formula & space group & system & theory & result & observed \\
\hline
Ba$_2$F$_8$KLa(112) surface & I4/mmm & - & r²SCAN & γ$_{surf}$ 0.35 J m⁻² & - \\
BeMgSe$_2$(110) surface & I-42d & - & r2SCAN+rVV10 & γ$_{surf}$ 0.63 J m⁻² & - \\
GeTe$_4$Ti & Cmc2$_1$ & temperature: 300 & Boltzmann equation in the hybrid HSE06+D3 & average lattice thermal conductivity at 300 K from the Boltzmann transport equation (HSE06) 4.12 W/m-K; HSE06-BTE phonon thermal conductivity at 300 K, minimised over all directions 1.65 W/m-K; highest-to-lowest directional ratio of lattice thermal conductivity κ$_l$ at 300 K obtained by solving the BTE with HSE06 4.49; phonon ⟨Γ/ω⟩ at 300 K (HSE06, BTE) 1.10 %; relative weight of the Wigner coherence term in κ$_{lat}$ at 300 K (BTE with the HSE06 hybrid functional) 1.00 % & - \\
hexagonal BaO$_3$Ti & P6$_3$/mmc & - & HSE06 & average volume per atom 13.1 Å³/atom & volume = 13.21 Å³/atom (296 K, diffraction) \\